DFT results

Task: estimate the rVV10 result for a sheet of MnSnSe4 in P2/m (2 layers).
Answer: mean density of states in a window of roughly ±0.2 eV centred on EF 0.294 states/eV per atom, degree of spin polarisation around EF 6.16 % and highest spin magnetic moment among all atomic sites 2.936 Bohr magnetons

Task: estimate the r²SCAN result for a Cl-on-P substitution (Cl(P)) in P1 Pd1 Sr1 in I41md (1 out of 10).
Answer: unit-cell edge length a 4.256 Å, cell length c 14.61 Å, mean dopant-site bond length (CN = 3) 2.836 Å and lattice volume change on a per-atom basis 1.744 %

Q: What does HSEsol+SOC give for a Cd-on-Zn substitution (Cd(Zn)) (site 1 of 2) in O8 Ta2 Zn3 in C2/c (1 out of 6)?
A: The calculated largest spacing between adjacent energy levels near the Fermi level is 5.045 eV and the calculated gap between the highest occupied and lowest unoccupied levels is 5.045 eV.
When undoped O8 Ta2 Zn3 (C2/c) is measured, the band gap is 4.5 eV (powder, UV-Vis diffuse reflectance).

Q: What does optB86b-vdW give for Cu2 Pb3 Ti3 in P-62m?
A: The mean density of states in a window of roughly ±0.4 eV centred on EF is 0.856 states/eV per atom.

Task: estimate the LDA result for Al4 Co1 Ir1 Ni2 in I4mm.
Answer: mean density of states in a window of roughly ±0.4 eV centred on EF 0.496 states/eV per atom

Q: What does WC give for the neutral Ag vacancy (V(Ag)) in Ag2 Ba1 Sn3 in P6/mmm (36-atom supercell, referenced to the pure elements) (remark: doubtful: it includes the strain energy of another functional's geometry)?
A: The E_form is 0.07 eV.

Task: estimate the PBEsol+DMFT result for L10 CoPt.
Answer: largest long-lived d-shell local moment in the paramagnetic state 1.239 Bohr magnetons and maximum short-time (τ = 0) d-shell moment 1.786 Bohr magnetons

Q: What does PBEsol+DMFT give for In1 Pt1 Ti1 in P-62m?
A: The largest long-lived d-shell local moment in the paramagnetic state is 0.377 Bohr magnetons, the maximum short-time (τ = 0) d-shell moment is 1.647 Bohr magnetons and the quasiparticle mass renormalisation is 1.448.

Q: What does GGA-PBEsol give for Pt substituting for Au in La2AuIn8 in P4/mmm (1 in 4)?
A: The ΔE_sub is -0.92 eV.

Task: estimate the r²SCAN result for the (110) surface of LaY4Al5 in P4/mmm (10.2 Å film).
Answer: mean density of states in a window of roughly ±0.2 eV centred on EF 0.499 states/eV per atom

Task: estimate the r²SCAN result for the (100) surface plane of Ba1 Pd2 Sr2 in Cmc21 (t_film = 4.5 Å).
Answer: work function φ 2.05 eV

Q: What does r²SCAN give for the neutral O vacancy (V(O)) (6-fold site) in Ba2 O6 Pb1 Ru1 in I4/m (30-atom supercell, referenced to the pure elements)?
A: The E_form is 2.04 eV.

Task: estimate the rev-vdW-DF2 result for As1 Mg1 Se3 in R-3.
Answer: median energy of optical transitions 3.669 eV

Task: estimate the HSE result for a Hg-on-Au substitution (Hg(Au)) in Au1 Ga2 Mg2 in C2/m (1 out of 6).
Answer: mean density of states in a window of roughly ±0.4 eV centred on EF 0.262 states/eV per atom

Q: What does r²SCAN+rVV10 give for Br1 Ca2 Cl1 S2 Tl2 in Pm?
A: The average volume per atom is 28.4 Å³ per atom.

Q: What does GGA-PBEsol give for the (10-10) surface plane of Cu2 Mg3 Rh1 in P-3m1 (t_film = 15.2 Å)?
A: The surface energy γ is 1.31 J m⁻².

Task: estimate the HSE result for O1 Si1 Ti3 in Cmcm.
Answer: calculated band-gap energy 0.00 eV

Q: What does HISS give for the (10-10) surface plane of Al1 Gd1 Ni1 in P-62m (t_film = 17.7 Å)?
A: The work function φ is 2.93 eV.

Task: estimate the r²SCAN result for a N-on-O substitution (N(O)) in Cu2 Gd1 O4 in I41/a (1 out of 16).
Answer: mean density of states in a window of roughly ±0.4 eV centred on EF 0.227 states/eV per atom, degree of spin polarisation around EF 76.60 %, net spin magnetisation per cell 31 Bohr magnetons and highest spin magnetic moment among all atomic sites 6.767 Bohr magnetons

Task: estimate the MS-PBEl result for the (100) surface plane of trinickel aluminide (Ni3Al) in Pmmn (t_film = 8.1 Å) (remark: doubtful: it includes the strain energy of another functional's geometry).
Answer: surface energy γ 2.09 J m⁻²

Q: What does GGA-PBEsol give for a Li-on-Ga substitution (Li(Ga)) in IGZO (InGaZnO4) in R3m (1 out of 7)?
A: The ΔE_sub is 3.30 eV.

Task: estimate the PET-OMat-S (machine-learned potential) result for the (010) surface plane of As2 B5 P1 Sb2 in Imm2 (t_film = 3.5 Å).
Answer: surface energy γ 0.89 J m⁻²

Q: What does r²SCAN0 give for Li3UO4 in I4/mmm (remark: doubtful)?
A: The calculated largest spacing between adjacent energy levels near the Fermi level is 4.790 eV.

Q: What does HISS+SOC give for the (010) surface plane of Ba1 Bi1 Ge1 Pt2 in P21/m (t_film = 7.0 Å)?
A: The mean density of states in a window of roughly ±0.2 eV centred on EF is 0.388 states/eV per atom.

Q: What does SevenNet-0+D3(BJ) (machine-learned potential) give for AsNbO4 in P-1?
A: The average volume per atom is 13.6 Å³ per atom.

Q: What does PBE0-1/3+SOC give for Bi1 In1 Te2 in R3m?
A: The calculated largest spacing between adjacent energy levels near the Fermi level is 1.059 eV and the calculated gap between the highest occupied and lowest unoccupied levels is 1.059 eV.

Q: What does GGA-PBEsol give for the neutral Si vacancy (V(Si)) (site 2 of 2) in Lu1 Nb1 O8 Si2 in I-4 (periodic cell with 48 atoms)?
A: The net spin magnetisation per cell is 4 Bohr magnetons and the highest spin magnetic moment among all atomic sites is 0.561 Bohr magnetons.

Task: estimate the BEEF-vdW result for an In-on-Al substitution (In(Al)) in manganese aluminum (MnAl) in P4/mmm (1 out of 16).
Answer: mean density of states in a window of roughly ±0.4 eV centred on EF 0.580 states/eV per atom, degree of spin polarisation around EF -41.94 %, net spin magnetisation per cell 36.82 Bohr magnetons and highest spin magnetic moment among all atomic sites 2.346 Bohr magnetons

Task: estimate the OFR2 result for As2 Ga5 N1 P1 Sb1 in Cm (remark: doubtful: it includes the strain energy of another functional's geometry).
Answer: ΔHf -0.26 eV/atom

Q: What does r²SCAN give for a vanadium-on-Ta substitution in C2 N2 Ta1 Ti3 in R-3m (1 out of 4)?
A: The ΔE_sub is 0.40 eV.

Q: What does HSE give for Mo1 Ti4 V1 in Amm2?
A: The average volume per atom is 16.1 Å³ per atom.

Task: estimate the r²SCAN result for the (100) surface plane of Ga2 Mo1 Ti3 in Cmmm (t_film = 4.3 Å).
Answer: surface energy γ 2.05 J m⁻²